Simulation summary

1. HfB (hafnium boride) [Fm-3m], same cell size and shape as HfC: SevenNet-l3i5 (machine-learned potential) (remark: without LO-TO splitting) highest-frequency Γ mode without LO–TO splitting 582 cm^-1
2. PtNiCu2 intermetallic [C2/m], external pressure of 4.5 GPa: GGA-PBE (remark: without LO-TO splitting) highest-frequency Γ mode without LO–TO splitting 260 cm^-1
3. TiSe2, sheet: DFT-LDA (remark: without LO-TO splitting) highest-frequency Γ mode without LO–TO splitting 297 cm^-1
4. HfNb4C2N3 [R3m]: PET-OMat-S (machine-learned potential) (remark: without LO-TO splitting) highest-frequency Γ mode without LO–TO splitting 652 cm^-1
5. AgCu2Bi [F-43m]: PET-OMat-S (machine-learned potential) (remark: without LO-TO splitting) highest-frequency Γ mode without LO–TO splitting 112 cm^-1
6. ZrTe2 (zirconium telluride) [P-3m1]: r²SCAN+rVV10 (remark: without LO-TO splitting) highest-frequency Γ mode without LO–TO splitting 216 cm^-1
7. Li2NiIn intermetallic [F-43m]: GGA-PBEsol (remark: without LO-TO splitting) highest-frequency Γ mode without LO–TO splitting 414 cm^-1
8. HfTaO4 (hafnium tantalum oxide) [P21/c]: SevenNet-0 (machine-learned potential) (remark: without LO-TO splitting) highest-frequency Γ mode without LO–TO splitting 561 cm^-1
9. Sn3Si3P8 [P-6]: PET-OMat-S (machine-learned potential) (remark: without LO-TO splitting) highest-frequency Γ mode without LO–TO splitting 473 cm^-1
10. Pb3ZrTi2O9 (lead zirconium titanium oxide) [P4mm]: GGA-PBE (remark: without LO-TO splitting) highest-frequency Γ mode without LO–TO splitting 857 cm^-1
11. CdHgSe2 [P3m1], +1.2% uniaxial strain along [1-100]: optB88-vdW (remark: without LO-TO splitting) highest-frequency Γ mode without LO–TO splitting 172 cm^-1
12. W2Ga2BC [Amm2]: PET-MAD-S 1.6 (machine-learned potential) (remark: without LO-TO splitting) highest-frequency Γ mode without LO–TO splitting 655 cm^-1
13. GaAs (gallium arsenide) [F-43m], same cell size and shape as GaP: MACE-MPA-0+D3(BJ) (machine-learned potential) (remark: without LO-TO splitting) highest-frequency Γ mode without LO–TO splitting 296 cm^-1; vs experiment: unstrained GaAs (F-43m): highest zone-centre phonon = 268.2 cm⁻¹ (far-infrared ellipsometry)
14. CdZnSSe [P3m1]: PBE+D3(BJ) (remark: without LO-TO splitting) highest-frequency Γ mode without LO–TO splitting 278 cm^-1
15. CsCl-type TiRu: GGA-PBE (remark: without LO-TO splitting) highest-frequency Γ mode without LO–TO splitting 217 cm^-1
16. Zn2SeTe [R3m]: PBEsol+D3(BJ) (remark: without LO-TO splitting) highest-frequency Γ mode without LO–TO splitting 227 cm^-1
17. TiWAs2 (titanium tungsten arsenide) [Imm2], +1% equibiaxial strain in (010), other strain components zero: optB88-vdW (remark: without LO-TO splitting) highest-frequency Γ mode without LO–TO splitting 302 cm^-1
18. CdZn3O4 [P3m1], +4.5% uniaxial strain along [0001], other dimensions held: PET-OMAD-S+D3(BJ) (machine-learned potential) (remark: without LO-TO splitting) highest-frequency Γ mode without LO–TO splitting 553 cm^-1
19. Al2AsSb [R3m]: optB88-vdW (remark: without LO-TO splitting) highest-frequency Γ mode without LO–TO splitting 346 cm^-1
20. ZrTiSiGe [Pm]: PET-OMAD-S (machine-learned potential) (remark: without LO-TO splitting) highest-frequency Γ mode without LO–TO splitting 346 cm^-1
21. YInAlAs3 (yttrium indium aluminum arsenide) [I4mm]: PET-OMAD-S (machine-learned potential) (remark: without LO-TO splitting) highest-frequency Γ mode without LO–TO splitting 246 cm^-1
22. ZrSiC2 [R3m], +1.6% [0001] uniaxial strain: GGA-PBEsol (remark: without LO-TO splitting) highest-frequency Γ mode without LO–TO splitting 743 cm^-1
23. Pb2AlTaO6 [P4/mmm], +1% biaxial strain in the (001) plane, other dimensions held: GGA-PBE (remark: without LO-TO splitting) highest-frequency Γ mode without LO–TO splitting 698 cm^-1
24. YLu3Ni4Sb4 [P-43m], at 6 GPa: MACE-MPA-0 (machine-learned potential) (remark: without LO-TO splitting) highest-frequency Γ mode without LO–TO splitting 230 cm^-1